Computed values

Formula  Space group  System  experiment  Method  Remark  Result
Sc2InAlN4  C2/m, #12  -  -  PBE  doubtful  electron band mass 0.63 mₑ
Hf3Si3P8  Imm2  Zr substituting for Hf (site 1 of 2), 1 in 6  -  optB88-vdW  -  electronic DOS in a window of about ±0.4 eV centered on the Fermi energy 0.310 states/eV per atom
Ga3PAsSb  P3m1  Si substituting for Sb, 1 in 4  -  PBE  -  electronic DOS in a window of about ±0.4 eV centered on the Fermi energy 0.091 states/eV per atom
Fe2CoNi2  I4/mmm, #139  -  -  MACE-MPA-0 (machine-learned potential)  -  formation energy from the elements 0.00 eV atom⁻¹
InGa4N5  R3m, #160  neutral vacant Ga site (Va_{Ga}) (site 4 of 4), 30-atom cell  In0.20Ga0.80N (alloy, P63mc): band gap 2.4 eV (film, 298 K, n-type, corrected for Fermi energy using interpolated electron mass, resonant Raman scattering)  LAK  -  theoretical widest DOS gap near the Fermi level EF 0.237 eV; theoretical gap between the highest occupied and lowest unoccupied levels 0.237 eV
KAgTe  P4/nmm  (100) surface, 11.8 Å film  -  PBE+D3(BJ)  -  ionization potential 3.27 eV
TaNbN2  Pmm2, #25  substitutional O on the N site (O_{N}) (site 2 of 4), 1 in 12  -  PBEsol  -  lattice parameter a 2.930 angstrom; lattice constant b 8.610 angstrom; unit cell dimension c 5.074 angstrom; avg. dopant–NN distance (6 neighbors) 2.243 angstrom; lattice volume change on a per-atom basis 0.166 %
ZrTiSi4  F222, #22  (110) surface plane, 8.5 Å film  -  LDA  -  vacuum work function 4.21 eV
TaS2  R-3m, #166  isolated sheet, 1 layer  -  LDA  -  electronic DOS in a window of about ±0.2 eV centered on the Fermi energy 0.506 states/eV per atom
GaAlAsSb  R3m, #160  (11-20) surface plane, 8.4 Å film  -  PBEsol+D3(BJ)  doubtful: it includes the strain energy of another functional's geometry  surface energy 0.83 J/m²
Sc2InN3  Immm, #71  substitutional S on the N site (S_{N}) (site 1 of 2), under +2.4% of biaxial strain in the (001) plane ({110} on the underlying cubic axes), 1 in 15  -  r2SCAN  -  theoretical widest DOS gap near the Fermi level EF 1.637 eV; theoretical gap between the highest occupied and lowest unoccupied levels 0.000 eV
CuI  P3m1, #156  isolated sheet, 4 layers  bulk CuI (F-43m): band gap 3.0 eV  GLLB-SC  -  theoretical min. direct gap 3.189 eV
Ge3Sn2SiN8  Pm, #6  -  -  PBEsol  -  cell volume per atom 13.4 Å^3/atom
Hf2V2GeSi  P4mm, #99  neutral H in an interstitial position (H_{i}), 24-atom cell  -  revPBE  -  electronic DOS in a window of about ±0.4 eV centered on the Fermi energy 0.451 states/eV per atom
MoAs  P63/mmc, #194  substitutional W on the Mo site (W_{Mo}) (site 2 of 2), 1 in 16  -  r²SCAN+SOC  doubtful: it includes the strain energy of another functional's geometry  energy of substitution 0.85 eV
La3LuO6  P3m1  (11-20) surface, 7.7 Å film  -  PBE  -  ionization potential 4.10 eV
PtCuAl4  I422  -  -  PBEsol  -  lattice parameter a 6.086 angstrom; unit cell dimension c 4.936 angstrom
Hf2CN  C2/m, #12  (100) surface plane, 14.6 Å film  -  PBEsol  doubtful: it includes the strain energy of another functional's geometry  surface energy 3.59 J/m²
Si2CGe  R3m, #160  -  -  LDA  -  electronic DOS in a window of about ±0.2 eV centered on the Fermi energy 0.233 states/eV per atom; mean magnitude of the group velocity on the Fermi surface 8.398 10⁵ m/s
TaSiC2  P3m1, #156  substitutional Bi on the Si site (Bi_{Si}) (site 3 of 3), 1 in 9  -  r2SCAN  doubtful: it includes the strain energy of another functional's geometry  energy of substitution 3.86 eV
WMoS4  Pmmn, #59  isolated sheet, 2 layers  -  PBE+D3(BJ)  -  cleavage energy Ecl 0.56 J/m²
cubic perovskite CsCaBr3  -  -  -  PBEsol  -  average high-frequency dielectric constant 3.021; long-wavelength refractive index n∞ averaged over polarisation directions 1.738; optical birefringence (extraordinary minus ordinary) 0.000
In3GaSe4  Cm  neutral Se vacancy (site 1 of 4), under +1% of biaxial strain in the (10-10) plane, 32-atom cell, from the pure elements  -  LDA  doubtful: it includes the strain energy of another functional's geometry  ΔEf 2.70 eV
rock salt InTe  -  (001) surface plane, 9.4 Å film  -  rVV10  -  surface energy 0.37 J/m²
BN  P-6m2  -  a = 2.504, c = 6.674 Å (α-BN, graphite type)  rev-vdW-DF2  -  lattice parameter a 2.511 angstrom; unit cell dimension c 6.474 angstrom
Li4Cl3Br  R-3m  (11-20) surface, 9.3 Å film  -  HSE06  -  ionization potential 7.20 eV
CdAs2  I4122  under +1% of biaxial strain in the (001) plane  unstrained CdAs2 (I4122): a = 7.95, c = 4.67 Å (powder, X-ray diffraction)  PBEsol  -  lattice parameter a 8.023 angstrom; unit cell dimension c 4.648 angstrom
CuAu-I-type Ga2SbAs  -  -  GaAs0.5Sb0.5 (alloy, F-43m): band gap 0.81 eV  vdW-DF-cx  -  theoretical band-gap energy 0.00 eV
TiTaAl4  Imma, #74  neutral vacant Al site (Va_{Al}) (site 1 of 4), 24-atom cell  -  PBEsol  -  electronic DOS in a window of about ±0.4 eV centered on the Fermi energy 0.505 states/eV per atom
NiGe  -  slab cut parallel to the (100) plane, about 8 Å thick, with Al for the outermost Ge  -  optB86b-vdW  -  theoretical band-gap energy 0.00 eV
Pb2SSe  P4mm, #99  -  PbS0.5Se0.5 (alloy, Fm-3m): band gap 0.33 eV (300 K)  r2SCAN  -  theoretical widest DOS gap near the Fermi level EF 0.555 eV; theoretical gap between the highest occupied and lowest unoccupied levels 0.555 eV
IrRh2Al3  C2/m, #12  substitutional Sn on the Al site (Sn_{Al}) (next to 2 Ir and 6 Rh), 1 in 12  -  TPSS  doubtful: it includes the strain energy of another functional's geometry  energy of substitution 2.25 eV